Calculated properties

Zn₆S₅Se [C222, no. 21] was studied in PBEsol, where its calculated band gap equals 1.90 eV.
Within HSE06, Ag2PtCuAl2 [C2] (on the lattice of Ir2PtCuAl2) is found to have a calculated band gap of 0.00 eV.
Within HISS, Fr3OI [P63/mmc] is found to have a calculated band gap of 2.81 eV.
Within HSE06, Cd₄Te₃O [P4̄3m, no. 215] (remark: doubtful) is found to have a calculated band gap of 0.36 eV.
Ba₃CdO₄ [Cmmm, no. 65] was studied in r²SCAN+D3(BJ), where its calculated band gap equals 2.19 eV.
Within PBEsol, RaSrSTe [R3m, no. 160] is found to have a calculated band gap of 1.56 eV.
MgHfO3 [R-3] (on the lattice of CdHfO3) was studied in SCAN+rVV10, where its calculated band gap equals 5.11 eV.
HfPtAgCu [I4̄m2, no. 119] was studied in HSE06, where its calculated band gap equals 0.00 eV.
Within HSE06, Ti₂VPd [P4₂/mmc, no. 131] is found to have a calculated band gap of 0.00 eV.
Within HISS, Hg₃STe₂ [Cmc2₁, no. 36] is found to have a calculated band gap of 0.41 eV.
Within SOGGA11, B2 RhHf is found to have a calculated band gap of 0.00 eV. Measurements on RhHf (phase not stated) find a band gap of 0 eV (a metal, no gap).
Mn₂CoGa [F4̄3m, no. 216] (+1.6% (111) biaxial strain) was studied in MS-PBEl, where its calculated band gap equals 0.00 eV. Experimentally, unstrained Mn2CoGa (F-43m) has a band gap of 0 eV (metallic, no gap).
Within optB88-vdW, SrGeP₂O₈ [C2/m, no. 12] (uniaxially strained by +1% along [010], zero transverse strain) is found to have a calculated band gap of 4.41 eV.
Within PBEsol, scandium monotelluride (ScTe) [P6₃/mmc, no. 194] (-0.8% (0001) biaxial strain) is found to have a calculated band gap of 0.00 eV.
Within PBE0-1/3, In₄GaP₂Sb₃ [R3m, no. 160] (+2.4% (0001) biaxial strain) is found to have a calculated band gap of 1.01 eV.
CrCdGaF₆ [P312, no. 149] was studied in r²SCAN+rVV10, where its calculated band gap equals 2.69 eV.
Within PBEsol0, Sr2AuP [R3m] is found to have a calculated band gap of 1.50 eV.
AgPbP [R3m, no. 160] was studied in r2SCAN, where its calculated band gap equals 0.51 eV.
Within r²SCAN0, HgZnSTe [R3m, no. 160] is found to have a calculated band gap of 0.63 eV.
Within HISS, Zr₃SiSe [Cmcm, no. 63] (+2.4% (001) biaxial strain) is found to have a calculated band gap of 0.00 eV.
Cu₂HgSiSe₄ [I4̄2m, no. 121] was studied in r²SCAN50, where its calculated band gap equals 3.37 eV.
Within evGW0@PBEsol, BaScSiF [P4/nmm, no. 129] (+0.75% (100) biaxial strain) is found to have a calculated band gap of 1.77 eV.
Within HSE06, Pb₅SnTe₆ [C2/m, no. 12] is found to have a calculated band gap of 0.90 eV.
cadmium bromide (CdBr₂) [P3m1, no. 156] was studied in mTASK, where its calculated band gap equals 5.14 eV. In experiments on CdBr2 (R-3m), the band gap is 4.47 eV.
Within DD-r²SCANH, magnesium chromate (MgCrO₄) [Cmcm, no. 63] is found to have a calculated band gap of 4.58 eV.
Within HSE12s, ZnIn4Sb4S [R3m] is found to have a calculated band gap of 0.32 eV.
Within r²SCAN0+SOC, Cd4BeS4Se [R3m] is found to have a calculated band gap of 2.71 eV.
Na₃In₃SeS₅ [P31m, no. 157] (at 1.5 GPa) was studied in LDA, where its calculated band gap equals 1.59 eV.
Na2InAlSe3S [P1] was studied in evGW0@PBEsol, where its calculated band gap equals 3.53 eV.
Within HSE03, GeSnSSe [Cm, no. 8] is found to have a calculated band gap of 0.79 eV.
Within HSE03, TiNb₅ [Cmmm, no. 65] is found to have a calculated band gap of 0.00 eV.
HfRuIrAl [F4̄3m, no. 216] was studied in QSGW, where its calculated band gap equals 0.36 eV.